Crystal; Symmetry; Case; observed; Functional; Remark; Magnetic moment [μB per atom]
ErPdAs; F-43m, no. 216; -; -; PBEsol+SOC; -; 0.87
VPt3; P63/mmc; spins ferromagnetic; VPt3 (Pm-3m): saturation moment per atom = 0.025 μB (4.2 K, high-field magnetization to 150 kOe); PBEsol; -; 0.14
Ba2CePuO6; Fm-3m; -; -; HSE06; -; 0.40
K2BaIrO4; I-4m2, no. 119; (001) in-plane biaxial strain of -1%; -; HSE06; -; 0.00
MnGa2BiO8; Cmmm, no. 65; -; -; PBEsol; -; 0.16
Co2Ir2CuRu2; Pm, no. 6; -; -; r2SCAN; -; 0.65
Co2B; I4/mcm, no. 140; +1% strain applied along the [110] axis; unstrained Co2B (Al2Cu type, I4/mcm): saturation moment per atom = 0.507 μB (bulk magnetic measurements); optB86b-vdW; -; 0.57
Mn2FeGa3; P4/mmm, no. 123; -; -; LDA (VWN); -; 0.34
Y2Co5As2; P4/mmm, no. 123; keeping the Y2Co5P2 lattice; -; PBEsol+SOC; -; 0.07
CuSiO3; Pmma, no. 51; -2.4% biaxial (001) strain at constant perpendicular cell length; -; LDA; not the ground state; 0.20
Ba4Co2AuZn; P-6m2, no. 187; keeping the Ba4Rh2AuZn lattice; -; r²SCAN+rVV10; doubtful: the cell isn't fully relaxed; 0.29
LiMgCoPb; F-43m, no. 216; -; -; LDA; doubtful; 0.00
KGdSSe; R3m, no. 160; -; -; r2SCAN; -; 1.75
YRu2Li3; P6/mmm, no. 191; -; -; rev-vdW-DF2; -; 0.10
UAl3; Pm-3m, no. 221; +0.75% strain applied along the [001] axis; -; LDA; not the ground state; 0.51
Li5MnPt6; Immm, no. 71; keeping the Mg5MnPt6 lattice; -; r²SCAN+rVV10; -; 0.37